Simulation summary

With r²SCAN, we obtain for tetragonal Th₂SbN₂ in I4/mmm (-1% (001) biaxial strain) a lattice constant a of 4.011 Å, a lattice constant c of 14.01 Å, a density of 9.048 g/cm³, a mean distance to the nearest neighbour of 2.593 Å, a shortest distance from Sb to its first shell of neighbours of 3.668 Å and a longest distance from Sb to its first shell of neighbours of 4.035 Å. As measured, unstrained Th2SbN2 (I4/mmm) has a = 4.049, c = 13.57 Å (X-ray diffraction). As measured, unstrained Th2SbN2 (U2N2Sb type, I4/mmm) has a density of 9.17 g/cm³ (X-ray density).
With PBE, we obtain for zinc-blende AlP in F4̄3m a lattice constant a of 5.506 Å, a density of 2.307 g/cm³ and a mean distance to the nearest neighbour of 2.384 Å. When it is measured, a = 5.451 Å (sphalerite, 298 K) and the density is 2.42 g/cm³.
Calculations on monoclinic TiTaWN₃ in Pm (under an applied pressure of 3 GPa) with r²SCAN yield a lattice constant a of 5.729 Å, a lattice constant b of 2.883 Å, a lattice constant c of 7.526 Å, a density of 12.42 g/cm³, a mean distance to the nearest neighbour of 2.156 Å and a shortest distance from Ti to its first shell of neighbours of 2.149 Å.
With PBE+U, we obtain for rhombohedral YV₃B₄O₁₂ in R32 a lattice constant a of 9.661 Å and a lattice constant c of 7.714 Å.